DFT results

HSE06 run on AgAlTe2 (space group I-42d, no. 122), at 4.5 GPa finished: average volume per atom = 28.4 Å^3/atom [observed: AgAlTe2 (I-42d) at ambient pressure: volume 29.31 Å³/atom (diffraction)]
WC run on Ga2AsBi (space group I-42d), at 4.5 GPa finished: average volume per atom = 25.2 Å^3/atom
PET-OMat-S+D3(BJ) (machine-learned potential) run on C4H12Br4FeAs (space group F-43m, no. 216), at 2 GPa finished: average volume per atom = 12.9 Å^3/atom
optPBE-vdW run on Pd5Si2 (space group C2/c, no. 15) finished: average volume per atom = 15.2 Å^3/atom
r²SCAN run on Ni2SiSe4 (space group Fd-3m) finished: average volume per atom = 18.8 Å^3/atom
LAK run on InAlB2P4 (space group I-42m, no. 121) finished: average volume per atom = 17.2 Å^3/atom
r2SCAN+D3(BJ) run on CH4N2Se (space group Pmc21, no. 26) finished: average volume per atom = 11.6 Å^3/atom
HSE06 run on GeCl2F (space group I4/mmm, no. 139) finished: average volume per atom = 24.4 Å^3/atom
r²SCAN run on Nb4Ru2Mo3 (space group P-3m1, no. 164) finished: average volume per atom = 16.2 Å^3/atom
PBEsol run on Pt7Al (space group Fm-3m, no. 225), at 2 GPa finished: average volume per atom = 14.7 Å^3/atom
LDA run on FeCo2Ga3 (space group P4/mmm, no. 123) finished: average volume per atom = 11.3 Å^3/atom
HSE06 run on La2Au6Al (space group P-3m1, no. 164) finished: average volume per atom = 21.8 Å^3/atom
AM05 run on SrPt4Sn (space group F-43m) finished: average volume per atom = 18.6 Å^3/atom
LAK run on WGe2 (space group I4/mmm), +3.6% biaxial strain in the (001) plane finished: average volume per atom = 16.2 Å^3/atom
r²SCAN run on Hf2TiNi4Ge4 (space group Immm), +0.8% uniaxial strain along [010] finished: average volume per atom = 14.5 Å^3/atom
r²SCAN run on Cu7Ag (space group P-6m2, no. 187), +1.5% biaxial strain in the (10-10) plane finished: average volume per atom = 12.4 Å^3/atom